- monoclinic ThC2: r²SCAN0 unit cell dimension a 6.772 Å, b-axis length 4.187 Å, c lattice constant 6.753 Å, angle between the a and c axes 102.63 deg; vs experimental value: a = 6.691, b = 4.231, c = 6.744 Å (monoclinic C2/c, powder, on the paper's own axes)
- tetragonal BaMn2As2 (space group I4/mmm): vdW-DF3-opt2 unit cell dimension a 4.045 Å, c lattice constant 13.167 Å; vs experimental value: a = 4.154, c = 13.415 Å (tetragonal ThCr2Si2-type, 10 K, neutron powder diffraction)
- monoclinic Rb2Zn3(SeO3)4 (space group P2_1/c): DFT (PBEsol) unit cell dimension a 14.157 Å, b-axis length 6.995 Å, c lattice constant 14.936 Å, angle between the a and c axes 95.01 deg
- rhombohedral In(OH)3 (space group R-3): r²SCAN+D3 unit cell dimension a 11.283 Å, c lattice constant 6.834 Å
- CsLu7Se11 (space group Cmce): r2SCAN meta-GGA unit cell dimension a 15.941 Å, b-axis length 13.889 Å, c lattice constant 19.573 Å; vs experimental value: a = 15.849, b = 13.858, c = 19.509 Å (293 K, diffraction, on the paper's own axes)
- orthorhombic NaB15 (space group Imma): optB86b-vdW unit cell dimension a 5.841 Å, b-axis length 10.286 Å, c lattice constant 8.434 Å; vs experimental value: a = 5.847, b = 10.298, c = 8.415 Å (diffraction, on the paper's own axes)
- rock-salt TmTe, 4f in valence: DFT-LDA unit cell dimension a 6.067 Å; vs experimental value: a = 6.36 Å
- monoclinic Pr2Te4O11 (space group C2/c): BEEF-vdW unit cell dimension a 12.952 Å, b-axis length 5.348 Å, c lattice constant 16.803 Å, angle between the a and c axes 104.74 deg